rVV10 predicts that MgGe₂SnO₅ (space group P3m1) has a ΔE_f of -1.51 eV atom⁻¹.
PBE+SOC predicts that RbBi2 (space group Fd-3m) (remark: doubtful) has a density of electronic states g(E) within roughly 0.2 eV on either side of the Fermi level of 0.512 states/eV per atom.
SevenNet-l3i5 (machine-learned potential) predicts that Cr6FeNi (space group Pm-3) has a shear modulus (VRH average) of 68.18 GPa, an isotropic Young's modulus in the Voigt–Reuss–Hill (VRH) scheme of 186.6 GPa, a c11 of 346.9 GPa, a c12 of 181.3 GPa, a c44 of 59.86 GPa and a Hill-averaged Poisson ratio of 0.368.
In the lab, unstrained InTlTe2 (I4/mcm) shows a volume of 32.38 Å³/atom (diffraction). CHGNet 0.3.0 (machine-learned potential) gives TlSe-type InTlTe₂ (+1% biaxial strain in the (110) plane) a volume per atom of 36.3 Å^3/atom.
As measured, KF (Fm-3m) has a density of 2.48 g/cm³ (carobbiite) and a = 5.36 Å (rock salt, X-ray diffraction). DFT-PBE gives rock-salt KF a mass density of 2.422 g/cc, a nearest-neighbor distance averaged over all atoms of 2.711 Å, a lattice parameter a of 5.422 Å and an average distance from the K site to its 6 nearest neighbors of 2.711 Å.
Experimentally, unstrained PtS2 (P-3m1) has a volume of 18.26 Å³/atom (diffraction). PET-MAD-S 1.6+D3(BJ) (machine-learned potential) gives PtS₂ (space group P-3m1) (+1.6% uniaxial strain along [1-100]) (remark: doubtful: it relaxed to a cell whose proportions differ from the given one's by over 8%) a volume per atom of 18.6 Å^3/atom.
r2SCAN+rVV10 gives vacancy-ordered double perovskite SnRb₂Br₆ (space group Fm-3m) a calculated bandgap of 1.63 eV.
PET-OMAD-S (machine-learned potential) predicts that BiTlLi₂Cl₆ (space group Fm-3m) has a volume per atom of 35.1 Å^3/atom.
When unstrained Al11Mn4 (P-1) is measured, the volume is 14.45 Å³/atom (diffraction). DFT-PBE predicts that Al₁₁Mn₄ (space group P-1) (+2.4% biaxial strain in the (100) plane) has a volume per atom of 14.5 Å^3/atom.
DFT-r2SCAN gives NiCoRu (space group C2/m) a ΔE_f of 0.14 eV atom⁻¹.
DFT-r2SCAN predicts that Ru₂CaPbO₆ (space group I-42m) has a ΔE_f of -1.61 eV atom⁻¹.
RPBE gives Sc₂BiLaO₆ (space group R32) an electron effective mass of 0.51 m_e.
rSCAN gives AlInO₃ (space group R3m) (on the lattice of GaAlO3) an electron effective mass of 0.44 m_e.
PET-MAD-S 1.6+D3(BJ) (machine-learned potential) gives GaB7N4P4 (space group Pmm2) a lowest optical phonon frequency at Γ (imaginary shown as negative) of -98.00 cm^-1.
Experiment gives LiBGeO4 (I-4) a = 4.508 Å (powder XRD). DFT-PBE predicts that LiBGeO4 (space group I-4) has a lattice parameter a of 4.551 Å, a lattice parameter c of 6.989 Å, a mass density of 3.542 g/cc, a nearest-neighbor distance averaged over all atoms of 1.603 Å, a d_min(B–first shell) of 1.485 Å and a longest B–neighbour distance in the first coordination sphere of 1.485 Å.
DFT-PBE predicts that SnSO₄ (space group Pnma) (at 9 GPa) has a calculated bandgap of 3.55 eV.
Stillinger-Weber (force field) gives CdZnSe2 (space group R3m) an incompressibility of 60 GPa.
DFT-PBEsol predicts that MgCaGe (space group F-43m) has a ΔE_f of -0.51 eV atom⁻¹.
r2SCAN+D3(BJ) gives β-MoHg₂O₄ (+2.4% uniaxial strain along [001], other dimensions held) a hole effective mass (harmonic mean over directions) of 0.820 m_e, a strain energy of 1.177 meV atom⁻¹ and a uniaxial stress (tension positive) of 1.090 GPa.
In experiments on unstrained Ta (Im-3m), the density is 16.69 g/cm³ (298 K). DFT-r2SCAN predicts that alpha-Ta (+1.6% uniaxial strain along [110]) has a mass density of 16.51 g/cc, a nearest-neighbor distance averaged over all atoms of 2.851 Å, a d_min(Ta–first shell) of 2.851 Å, a longest Ta–neighbour distance in the first coordination sphere of 2.890 Å and an average transverse strain of -0.514 %.
DFT-PBEsol predicts that SnMoS₄ (space group Cmmm) has a mass density of 4.565 g/cc, a nearest-neighbor distance averaged over all atoms of 2.404 Å, a lattice parameter a of 7.975 Å, a unit cell dimension b of 8.067 Å, a lattice parameter c of 3.878 Å and an average distance from the Mo site to its 6 nearest neighbors of 2.386 Å.
r2SCAN+D3(BJ) gives Mo₃WS₂Se₆ (space group Cm) (-4.5% biaxial strain in the (100) plane) a hole effective mass (harmonic mean over directions) of 0.795 m_e, a strain energy of 67.25 meV atom⁻¹ and a half-trace of the in-plane stress tensor (compression negative) of -12.92 GPa.
DFT-PBEsol gives ZrSiC2 (space group P63mc) a volume per atom of 13.1 Å^3/atom.
DFT (LDA) predicts that RuMo2Si6 (space group P-3m1) (remark: doubtful: it includes the strain energy of another functional's geometry) has a ΔE_f of -0.14 eV atom⁻¹.
Experimentally, unstrained RuSi (P213) has a band gap of 0.31 eV (activated resistivity). vdW-DF-cx gives FeSi-type RuSi (space group P2₁3) (-1.5% uniaxial strain along [111]) a calculated minimum vertical band gap of 0.304 eV.
DFT-PBE predicts that Hf₂N₂O (space group Cm) (+4.5% shear strain between [010] and [100]) has a hole effective mass (harmonic mean over directions) of 1.144 m_e.
DFT-PBE gives SrZrSb2 (space group R-3m) a density of electronic states g(E) within roughly 0.2 eV on either side of the Fermi level of 0.241 states/eV per atom and an average Fermi velocity of 6.016 10⁵ m/s.
DFT-PBE predicts that WGeSi (space group Pm) (+2% biaxial strain in the (001) plane) has a lattice parameter a of 4.751 Å, a unit cell dimension b of 4.745 Å, a lattice parameter c of 8.010 Å, a mass density of 10.47 g/cc, a nearest-neighbor distance averaged over all atoms of 2.636 Å and a d_min(Ge–first shell) of 2.635 Å.
PET-OMat-S (machine-learned potential) gives Ba2RuTaO6 (space group P4/mmm) a c44 of 80.89 GPa, a Hill-averaged Poisson ratio of 0.266, a polycrystalline longitudinal sound velocity of 5.910 km s⁻¹, an aggregate shear-wave velocity V_S of 3.337 km s⁻¹ and a Debye temperature Θ_D from the average sound velocity of 461.1 K.
Experiment gives VN (Fm-3m) a volume of 8.79 Å³/atom (diffraction). DFT (LDA) predicts that rock-salt VN (space group Fm-3m) has a volume per atom of 8.3 Å^3/atom.
DFT (LDA) predicts that Ti₂N₂O (space group Cmc2₁) has a volume per atom of 15.9 Å^3/atom.
DFT (LDA) gives Ti₂SrBaO₆ (space group Fm-3m) (+1.5% biaxial strain in the (001) plane) a volume per atom of 12.2 Å^3/atom.